Calculated properties

Compound & Symmetry & Case & expt. & Method & Remark & Computed bandgap [eV] \\
\hline
CuPtAl2 & Pmmm & - & - & r2SCAN meta-GGA & - & 0.00 \\
MgCdZn$_{3}$Te$_{5}$ & R3m, #160 & - & - & HSE06 hybrid DFT & - & 1.88 \\
MnP-type vanadium(II) sulfide & - & - & - & HISS & - & 0.00 \\
ErFe2Si2 & I4/mmm & -1% (001) biaxial strain & - & WC & - & 0.00 \\
fluorite-type germanium oxide & - & - & GeO2 (rutile, P42/mnm): band gap = 4.6 eV (single crystal, spectroscopic ellipsometry) & SCAN+rVV10 & doubtful: the gap is so narrow that the bands may be crossed or inverted & 0.08 \\
Cd$_{2}$HgS$_{3}$ & P$\bar{4}$m2, #115 & - & - & r2SCAN meta-GGA & - & 0.87 \\
SnGe$_{3}$S$_{4}$ & Pm, #6 & (001) biaxial strain, ε = +2.4% & Ge0.75Sn0.25S (Pnma): band gap = 1.4 eV (nanostructure, diffuse reflectance) & GW (G0W0@HSE06) & - & 1.86 \\
NaCaSeCl & R3m & - & - & WC & - & 2.67 \\
tetragonal hafnium dioxide & - & - & HfO2 (phase not stated): band gap = 5.68 eV (approximate value) & DFT-LDA & - & 4.54 \\
TcNiPdSe$_{6}$ & P312, #149 & - & - & r2SCAN+rVV10 & - & 0.00 \\
CsRbLiSb & P21/m & - & - & HSE06 hybrid DFT & - & 1.49 \\
CdHgZn$_{2}$S$_{4}$ & Cm, #8 & - & - & GW (G0W0@HSE06) & - & 2.34 \\
SnPbGe$_{4}$S$_{2}$Te$_{4}$ & Cm, #8 & - & - & r2SCAN meta-GGA & - & 0.71 \\
magnesium telluride (MgTe) & P4$_{2}$/mnm, #136 & 4 GPa & MgTe (phase not stated) at ambient pressure: band gap = 3.49 eV & evGW@r2SCAN & - & 1.58 \\
barium orthovanadate (Ba$_{3}$V$_{2}$O$_{8}$) & R$\bar{3}$m, #166 & ε_[1$\bar{1}$00] = +1.5%, uniaxial & unstrained Ba3V2O8 (R-3m): optical gap = 3.57 eV (powder, diffuse reflectance edge) & GGA-PBEsol & - & 3.75 \\
CaLaTi2O6 & R32 & - & - & HSE12s+SOC & - & 0.00 \\
Cs$_{5}$AuO$_{2}$Te & P4/mmm, #123 & - & - & PBEsol+U & - & 1.19 \\
Cd$_{3}$Hg$_{2}$ZnS$_{6}$ & P3m1, #156 & - & - & HSE06 hybrid DFT & - & 1.28 \\
Na2LiRhH6 & P-3m1 & -1.6% biaxial strain in the (0001) plane & - & TASK & - & 4.23 \\
La2Rh4NiPdB2 & I4/mmm & -1.5% uniaxial strain along [001] & - & HSE06 hybrid DFT & - & 0.00 \\
LiZrRhGe & F-43m & - & - & revPBE0 & - & 2.75 \\
Sb$_{4}$Te$_{4}$SeS & P2/m, #10 & - & - & HISS & - & 0.55 \\
LaSn & P21/m & - & - & LAK & - & 0.00 \\
AlBAs$_{2}$ & R3m, #160 & ε_[1$\bar{1}$00] = -2%, uniaxial & - & rMGGAC & - & 0.92 \\